{"compound": "aluminum sulfide (Al3S4)", "space_group": "C2/m, no. 12", "method": "HSE06", "remark": "doubtful: it includes the strain energy of another functional's geometry", "enthalpy of formation [eV atom⁻¹]": -0.99}
{"compound": "MnCo2In intermetallic", "space_group": "Fm-3m, no. 225", "method": "RPA@PBEsol", "remark": "doubtful: it includes the strain energy of another functional's geometry", "enthalpy of formation [eV atom⁻¹]": 0.02}
{"compound": "Ba3SrRh2O8", "space_group": "P-3m1", "method": "r2SCAN", "enthalpy of formation [eV atom⁻¹]": -1.94}
{"compound": "TiMoMgC", "space_group": "P63mc", "method": "HSE06", "enthalpy of formation [eV atom⁻¹]": -0.33}
{"compound": "titanium platinum silicide (TiPtSi2)", "space_group": "Pmmm, no. 47", "method": "LAK", "enthalpy of formation [eV atom⁻¹]": -0.45}
{"compound": "CoAu5In2Bi2 intermetallic", "space_group": "P3m1, no. 156", "method": "PBEsol", "enthalpy of formation [eV atom⁻¹]": 0.03}
{"compound": "Y2Pt3PdCd2 intermetallic", "space_group": "P3m1, no. 156", "method": "PBEsol", "enthalpy of formation [eV atom⁻¹]": -0.82}
{"compound": "platinum nickel silicide (PtNi2Si6)", "space_group": "I4/mmm, no. 139", "method": "LDA", "remark": "doubtful: it includes the strain energy of another functional's geometry", "enthalpy of formation [eV atom⁻¹]": -0.44}
{"compound": "rock-salt InSe", "space_group": "Fm-3m", "method": "PBEsol", "enthalpy of formation [eV atom⁻¹]": -0.44, "measured": "InSe (R3m): formation enthalpy -118 kJ/mol (at 298 K)"}
{"compound": "potassium gold hydride (K4AuH3)", "space_group": "Fmmm, no. 69", "method": "r2SCAN", "remark": "doubtful: it includes the strain energy of another functional's geometry", "enthalpy of formation [eV atom⁻¹]": -0.23}
{"compound": "Mn2CoMg intermetallic", "space_group": "F-43m, no. 216", "method": "HSE06", "remark": "doubtful: it includes the strain energy of another functional's geometry", "enthalpy of formation [eV atom⁻¹]": 0.22}
{"compound": "PbSnS2", "space_group": "Amm2", "method": "MACE-MPA-0 (machine-learned potential)", "remark": "doubtful: it includes the strain energy of another functional's geometry", "enthalpy of formation [eV atom⁻¹]": -0.46}
{"compound": "Pt4NiCd intermetallic", "space_group": "P4/mmm, no. 123", "method": "LDA", "enthalpy of formation [eV atom⁻¹]": -0.12}
{"compound": "potassium tin lead bromide (K4SnPb3Br12)", "space_group": "I4/m, no. 87", "method": "HSE06", "enthalpy of formation [eV atom⁻¹]": -1.36}
{"compound": "Co4Pd5PtNi2 intermetallic", "space_group": "P1, no. 1", "system": "P1 atomic arrangement with 35% mixed pairs", "method": "PET-OMat-S (machine-learned potential)", "enthalpy of formation [eV atom⁻¹]": 0.04}
{"compound": "strontium lead oxide (Sr2Pb3O8)", "space_group": "C2/m, no. 12", "method": "PBEsol", "enthalpy of formation [eV atom⁻¹]": -1.65}